Simulation summary

crystal & space group & system & theory & remark & result & experiment \\
\hline
SrBi2Ta2O9 & I4/mmm & at 4 GPa & DFT-PBEsol & - & mean atomic volume 12.9 A^3/atom & SrBi2Ta2O9 (I4/mmm) at ambient pressure: volume 13.85 Å³/atom (diffraction) \\
HfSiO4 & Cmmm & - & GLLB-SC & - & computed smallest valence-to-conduction band gap at the same k-point 4.466 eV & - \\
AlMnO$_6$Y$_2$ & P4/mmm & - & DFT (LDA) & doubtful & magnetic moment per atom 0.22 μB per atom & - \\
Ni$_3$Te$_2$ & P2$_1$/m & - & DFT-PBEsol & - & mean atomic volume 16.6 A^3/atom & volume 17.41 Å³/atom (diffraction) \\
In$_3$N$_6$Sc$_2$Y & C2/m & - & DFT-PBEsol & - & cell length a 14.33 angstrom; b 3.295 angstrom; c lattice constant 6.459 angstrom; ρ$_{calc}$ 6.812 g/cm3; average nearest-neighbor distance ⟨d$_{NN}$⟩ 2.265 angstrom; lattice angle β of the conventional cell 103.8 ° & - \\
AgLuS$_2$ & I4$_1$/amd & (100) biaxial strain, ε = +1.6% & DFT-PBEsol & - & computed smallest valence-to-conduction band gap at the same k-point 1.802 eV & - \\
BiSbSeTe$_2$ & P2$_1$/m & uniaxial strain ∥ [100]: +2.4% & PBE+D3(BJ) & - & mean atomic volume 31.0 A^3/atom & - \\
Ca2NCl & R-3m & -3% uniaxial strain along [0001], other dimensions held & PBE+D3(BJ) & - & elastic strain energy 6.394 meV atom⁻¹; σ$_{uniaxial}$ (tensile > 0) -3.740 GPa & - \\
La$_2$MgO$_6$Ti & P4/mmm & - & DFT-PBEsol & - & mean atomic volume 11.8 A^3/atom & La2MgO6Ti (P21/c): volume 12.10 Å³/atom (diffraction) \\
bismuth oxyiodide (BiOI) & - & two-dimensional structure, uniaxial strain of +3% parallel to the shortest primitive vector, no Poisson relaxation & DFT (LDA) & - & VBM depth below vacuum 6.44 eV & - \\
CdO$_4$Pb$_3$ & - & two-dimensional structure, in-plane ε$_{xx}$ = ε$_{yy}$ = +0.8% & rev-vdW-DF2 & - & elastic strain energy 0.569 meV atom⁻¹; mean in-plane 2D stress (positive = tensile) 0.770 N/m & - \\
ZrO2 & P42/nmc & +2% uniaxial strain along [001] & rigid-ion Morse (force field) & doubtful; without LO-TO splitting & top zone-centre optical mode 718 1/cm & unstrained ZrO2 (tetragonal, P42/nmc): highest zone-centre phonon 648 cm⁻¹ (powder, Raman spectroscopy) \\
Se$_2$TaTe$_2$W & P$\bar{6}$m2 & uniaxial strain ∥ [1$\bar{1}$00]: -2% & rev-vdW-DF2 & - & computed bandgap energy 0.00 eV & - \\
MoReS$_4$ & R3m & pressure: 3 GPa & PBE+D3(BJ) & - & average DOS within approximately ±0.2 eV of the Fermi level 0.583 states/eV per atom & - \\
Mg$_2$O$_3$Zn & P$\bar{3}$m1 & (0001) biaxial strain, ε = -1.2% & DFT-PBEsol & - & computed smallest valence-to-conduction band gap at the same k-point 3.043 eV & - \\
As$_3$Cd$_2$I & C2/c & - & DFT-PBE & - & mean atomic volume 28.1 A^3/atom & volume 26.35 Å³/atom (diffraction) \\
ordered Sn$_{0.25}$Si$_{0.25}$Ge$_{0.5}$ & R3m & - & DFT-PBE & - & relative energy vs. the P3m1 ordering with 33% heteroatomic pairs 0.673 meV atom⁻¹ & - \\
Ca$_3$O$_5$Zn$_2$ & R$\bar{3}$m & - & MACE-MPA-0 (machine-learned potential) & - & E$_f$ -2.40 eV/atom & - \\
Ba$_2$HfO$_6$Zr & P4/mmm & pressure: 1.5 GPa & DFT-PBEsol & - & cell length a 4.152 angstrom; c lattice constant 8.306 angstrom; ρ$_{calc}$ 7.427 g/cm3; average nearest-neighbor distance ⟨d$_{NN}$⟩ 2.243 angstrom; minimum first-shell distance around Hf 2.062 angstrom; first-shell Hf bond distance (max.) 2.076 angstrom & - \\
HfO$_6$SiSr$_2$ & Fm$\bar{3}$m & - & MACE-MPA-0 (machine-learned potential) & without LO-TO splitting & top zone-centre optical mode 795 1/cm & - \\
calcium metavanadate (CaV$_2$O$_6$) & Fm$\bar{3}$m & - & MS2 & - & computed bandgap energy 0.18 eV & - \\
tungsten molybdenum rhenium sulfide WMo2ReS8 & Cm & uniaxial ε_[010] = -4.5%, ε⊥ = 0 & optB88-vdW & - & average DOS within approximately ±0.4 eV of the Fermi level 0.204 states/eV per atom & - \\
AlCMoTi & P$\bar{3}$m1 & - & revPBE & - & average DOS within approximately ±0.2 eV of the Fermi level 0.319 states/eV per atom & - \\
iron (Fe) & Im$\bar{3}$m & initial structure: Fmmm & DFT (LDA) & - & elastic constant C$_{12}$ 195.8 GPa; elastic constant C$_{44}$ 150.6 GPa; largest local magnetic moment (spin contribution) 1.926 Bohr magnetons; energy relative to bcc -1.75 meV atom⁻¹ & C12 141 GPa (α, bcc, single crystal, 298 K), C44 117.83 GPa (α, single crystal, 300 K, adiabatic), ordered moment 2.18 μB (for Fe, spin moment, 3d plus 4s, neutron diffraction) \\
CuAu-ordered copper indium diselenide & - & uniaxial strain ∥ [001]: +2% & optB88-vdW & - & elastic strain energy 1.007 meV atom⁻¹; σ$_{uniaxial}$ (tensile > 0) 0.622 GPa & - \\
gallium(II) sulfide (GaS) & F$\bar{4}$3m & - & PBE+D3(BJ) & - & E$_f$ -0.27 eV/atom & GaS (P63/mmc): formation enthalpy -209.3 kJ/mol (298 K) \\
niobium carbide (NbC) & P$\bar{6}$m2 & - & TPSS & - & average DOS within approximately ±0.2 eV of the Fermi level 0.842 states/eV per atom; average band velocity magnitude at E$_F$ 3.629 10⁵ m/s & - \\
GeMg$_2$O$_6$Sn & R3 & uniaxial strain ∥ [11$\bar{2}$0]: +2% & DFT-PBE & - & avg. transverse strain ε$_T$ -0.530 % & - \\
HfZrCN & R3m & - & DFT-PBEsol & - & average DOS within approximately ±0.2 eV of the Fermi level 0.251 states/eV per atom & - \\
LaAgO3 & R-3c & started as R-3c & SevenNet-l3i5 (machine-learned potential) & - & lowest zone-center optical phonon frequency (negative if imaginary) -68.41 1/cm & - \\
Al$_3$As$_5$Ga$_3$P & P3m1 & - & DFT-PBE & - & ρ$_{calc}$ 4.156 g/cm3; average nearest-neighbor distance ⟨d$_{NN}$⟩ 2.456 angstrom; cell length a 4.021 angstrom; c lattice constant 19.85 angstrom; ⟨d⟩ from the Ga site to its 4 NNs 2.472 angstrom & - \\
Ga$_7$Te$_{10}$ & R32 & pressure: 8 GPa & DFT (LDA) & - & reciprocal of the direction-averaged inverse hole effective mass 1.013 m₀ & - \\